| compound | space group | case | method | remark | result | experimental value |
|---|---|---|---|---|---|---|
| Cs2LiScCl6 | Fm-3m | - | optPBE-vdW | doubtful | m_h* (harmonic average over directions) 1.562 mₑ | - |
| Fr2PtF6 | Fm-3m | - | r2SCAN | - | E_form -2.36 eV/atom | - |
| ZnSeO4 | I41/a | +1.5% uniaxial strain along [100] | r²SCAN+D3(BJ) | - | strong optical absorption onset E_onset at 10 μm⁻¹ 4.365 eV; reflectance R at λ = 589 nm 11.32 %; refractive index at 589 nm 2.014; optical extinction coefficient at a wavelength of 589 nm 0.000; refractive index at 193 nm 2.018; optical extinction coefficient at a wavelength of 193 nm 0.547 | - |
| intermetallic MnIr3 | I4/mmm, #139 | magnetic configuration: parallel | HSE06 | - | calculated E_gap 0.00 eV | - |
| CdPb2S2Se | Imm2, #44 | applied [001]–[100] shear of +0.75% | GW (G₀W₀@HSE06) | - | calculated E_g^dir 1.798 eV | - |
| O7SSn4 | R3, #146 | - | HSE06 | - | calculated E_gap 1.48 eV | - |
| intermetallic AlMo | C2/m, #12 | - | HSE06 | - | mean atomic volume 15.1 Å³ per atom | - |
| Br2HfSe | R3m, #160 | - | LDA | doubtful: it relaxed to a cell whose proportions differ from the given one's by over 8%; without LO-TO splitting | highest Γ-point phonon frequency 298 1/cm | - |
| intermetallic Mo6NiGa | Pm-3, #200 | - | PBEsol | - | calculated E_gap 0.00 eV | - |
| indium aluminum phosphide InAlP2 | P-4m2, #115 | - | r2SCAN | - | mean atomic volume 23.0 Å³ per atom | - |
| La4Ag2PbGa | R-3m | - | PET-OMat-S (machine-learned potential) | - | mean atomic volume 29.1 Å³ per atom | - |
| lead tantalum oxide PbTaO3 | Pm-3m, #221 | - | SevenNet-0 (machine-learned potential) | - | Hill-averaged shear modulus G_H 57.93 GPa; aggregate Young's modulus Y (VRH) 157.1 GPa; maximum phonon frequency at Γ (simulation cell) 696.7 1/cm; ν_VRH 0.356; longitudinal sound velocity v_l (polycrystalline) 4.950 km/s; aggregate shear-wave velocity V_S 2.340 km/s | - |
| MoPt3 | P63/mmc | - | r2SCAN | - | aggregate shear-wave velocity V_S 2.391 km/s; Debye temperature from elastic constants 322.1 K | - |
| TaAg3 | P4/nmm | - | OFR2 | doubtful: it includes the strain energy of another functional's geometry | E_form 0.07 eV/atom | - |
| carbon disulfide | P4_2/mnm, #136 | - | r²SCAN+rVV10 | - | cell parameter a 5.229 Å; unit cell dimension c 5.780 Å; density 1.600 g/cm^3; average distance from each atom to its closest neighbor 1.552 Å; shortest C nearest-neighbour distance 1.552 Å; maximum distance from C to its first-shell neighbors 1.552 Å | CS2 (Cmce): density = 1.554 g/cm³ |
| In2O6BrCl | R3m | - | PBEsol | - | Debye temperature from elastic constants 182.2 K | - |
| CoSb2O6 | P-31m | - | PBEsol | - | C44 52.30 GPa; largest atomic spin magnetic moment 2.613 μ_B; ν_VRH 0.322; longitudinal sound velocity v_l (polycrystalline) 5.907 km/s; aggregate shear-wave velocity V_S 3.027 km/s; Debye temperature from elastic constants 447.7 K | CoSb2O6 (P42/mnm): ordered moment = 3.3 μB (for Co, give or take 0.2, extrapolated to 0 K, by neutron diffraction) |
| cubic lead titanate | - | - | GW (G₀W₀@r²SCAN) | - | strong optical absorption onset E_onset at 10 μm⁻¹ 4.237 eV; reflectance R at λ = 589 nm 20.21 %; refractive index at 589 nm 2.633; optical extinction coefficient at a wavelength of 589 nm 0.000; refractive index at 193 nm 2.671; optical extinction coefficient at a wavelength of 193 nm 1.468 | PbTiO3 (P4mm): refractive index = 2.6977 (at 589 nm) |
| strontium lead niobium oxide SrPbNb4O12 | P2/m, #10 | constrained to the BaSrNb4O12 lattice | N12-SX | - | calculated E_g^dir 4.614 eV | - |
| rock-salt yttrium nitride | - | (110)-plane biaxial strain: -1.6% | GW (G₀W₀@r²SCAN) | - | calculated E_gap 0.67 eV | unstrained YN (Fm-3m): band gap = 1.5 eV |
| Mg2O8Sb2Sr | R-3, #148 | +2.25% biaxial strain in (0001), no Poisson relaxation | PET-MAD-S 1.6 (machine-learned potential) | - | strain-induced change in total energy 9.392 meV/atom; average in-plane stress (σ_xx + σ_yy)/2 (tensile > 0) 4.776 GPa | - |
| barium iridium zinc selenide Ba2IrZnSe6 | Fm-3m, #225 | - | PBEsol | - | E_form -0.75 eV/atom | - |
| FeCo3Pt3 | Cm | - | HSE06 | - | total magnetic moment per atom 1.51 Bohr magnetons per atom | - |
| Li3N | Pm-3m | - | WC | - | E_form -0.36 eV/atom | Li3N (P6/mmm): formation enthalpy = -39.42 kcal/mol (298.15 K, weighted mean of two determinations, solution calorimetry) |